How well do first-principles methods describe cubic K2TeCl6?

Volume. Calculations give 28.57 Å³/atom with PET-OMAD-S (machine-learned potential), 31.08 Å³/atom with PET-OMat-S (machine-learned potential), 28.06 Å³/atom with r²SCAN+rVV10, 31.47 Å³/atom with MACE-MPA-0 (machine-learned potential), 31.18 Å³/atom with DFT (PBE), 29.26 Å³/atom with DFT (r2SCAN), 30.75 Å³/atom with vdW-DF2, 26.22 Å³/atom with DFT-LDA, 28.44 Å³/atom with DFT (PBEsol) and 35 Å³/atom with revPBE+SOC. Experiment gives 28.96 Å³/atom (diffraction).

Lattice constant a. Calculations give 10.08 Å with DFT (PBEsol). Experiment gives 10.16 Å (K2PtCl6 type (J1_1)).